formula  symmetry  system  theory  remark  result  experiment
RbVI3  P63/mmc  -  r2SCAN+U  -  volume 39.2 Å³/atom  RbVI3 (P63cm): volume 37.76 Å³/atom (diffraction)
La3ScO6  R3  -  r2SCAN  -  volume 15.7 Å³/atom  -
Mg₂ZnN₂  Pnnm, No. 58  -  HSE06  -  theoretical least direct gap 2.42 eV; density 3.63 g/cm³  -
Ba₃MnO₄  Immm, No. 71  -  r2SCAN+U  -  largest atomic moment 3.73 μB; magnetisation 0.00 T; lead of parallel spins over the best other order -194 meV per magnetic atom  -
CaFe₄As₂  P4₂/mnm, No. 136  -  r2SCAN  -  volume 15.6 Å³/atom  -
GaCrS3  Pnma  -  PBE  -  density 3.40 g/cm³; energy above competing phases -10 meV/atom; cohesive energy 3.90 eV/atom  -
Na₂ReCl₆  P3̄1m, No. 162  -  r2SCAN+rVV10  -  net moment 0.00 μB/atom  -
Na₂LiFeF₆  P2₁/c, No. 14  -  r2SCAN+U  -  theoretical band gap 3.90 eV  -
V₃Mo₃SnSi  R3, No. 146  -  PBE  -  net moment 0.00 μB/atom  -
ordered UAs₀.₅P₀.₅  R3̄m, No. 166  -  PBE  -  net moment 0.00 μB/atom  -
cesium iodide  P6̄m2, No. 187  -  PBE  -  density 0.83 g/cm³; energy above competing phases 162 meV/atom; cohesive energy 2.42 eV/atom  CsI (Pm-3m): cohesive energy 124.7 kcal/mol; CsI (cubic, Pm-3m): density 4.51 g/cm³ (298 K)
As₈P₈Te₄  P1̄, No. 2  no spin  r2SCAN  -  energy of formation 0.03 eV/atom  -
BaMnFe3O7  Cc  -  r2SCAN+U  -  largest atomic moment 3.92 μB; magnetisation 0.00 T; lead of parallel spins over the best other order -240 meV per magnetic atom  -
Sr₃NiRu₂O₉  C2/c, No. 15  -  r2SCAN  -  energy of formation -2.09 eV/atom  -
Os₃As₂P₄  Pnnm, No. 58  -  r2SCAN  -  shear modulus 157 GPa; Young's modulus 376 GPa  -
KMg(CO₃)(HCO₃)·H₂O  P2₁, No. 4  -  PBE0  -  theoretical band gap 7.54 eV  -
Ba₃Os₂Tc₂O₁₂  R3̄m, No. 166  -  r2SCAN  -  largest atomic moment 1.43 μB; magnetisation 0.00 T  -
Sc₂RhSi₂  Immm, No. 71  -  r2SCAN  -  density 4.91 g/cm³; energy above competing phases 69 meV/atom; cohesive energy 5.56 eV/atom; states at Fermi level 0.75 per eV per atom  -
beta-NaFeO2-type lithium thioindate  -  -  PBE  -  net moment 0.00 μB/atom  -
Ag₃Sb  I4₁/amd, No. 141  -  r2SCAN  -  energy of formation 0.06 eV/atom  Ag3Sb (phase not stated): formation enthalpy -23 kJ/mol (298 K)
LuThCo8B2  Cmmm  -  r2SCAN  -  energy of formation -0.23 eV/atom  -
TlReOCl₄  C2/m, No. 12  -  r2SCAN+rVV10  -  volume 22.6 Å³/atom  -
ullmannite-type BiIrTe  -  -  HSE06  -  theoretical least direct gap 1.25 eV  -
SrCaCdP₂  Cmc2₁, No. 36  -  HSEsol  -  theoretical band gap 1.69 eV  -
LuBi(BO₃)₂  P1̄, No. 2  -  PBEsol  -  energy of formation -2.51 eV/atom  -
Ba₂NiSi₂  Cmcm, No. 63  -  HSE06  -  theoretical least direct gap 0.36 eV  -
YCuOSe  P4mm, No. 99  -  r2SCAN+rVV10  -  net moment 0.00 μB/atom  -
GeF2  P41212  -  PBE  -  theoretical band gap 4.04 eV  -
LiYSe₂  I4₁/amd, No. 141  -  r2SCAN+D4  -  volume 23.1 Å³/atom  -
LiCu₂PS₄  Pmn2₁, No. 31  -  r2SCANh  -  volume 17.9 Å³/atom  -
K₂NiC₂  P3̄m1, No. 164  -  r2SCAN  -  shear modulus 18 GPa; Young's modulus 46 GPa  -
Pr₂NiMnO₆  P2₁/c, No. 14  -  r2SCAN+U  4f moments left out  largest atomic moment 2.74 μB; magnetisation 0.50 T; lead of parallel spins over the best other order 29.1 meV per magnetic atom  saturation moment per atom 0.495 μB (monoclinic double perovskite, ceramic, 10 K, SQUID magnetometry)